{"compound": "O3-NaCrO2", "experiment": "a = 2.975, c = 15.968 Å", "method": "DFT (PBEsol)", "remark": "not the ground state", "lattice parameter along the a axis [angstrom]": 2.987, "lattice parameter c [angstrom]": 15.81}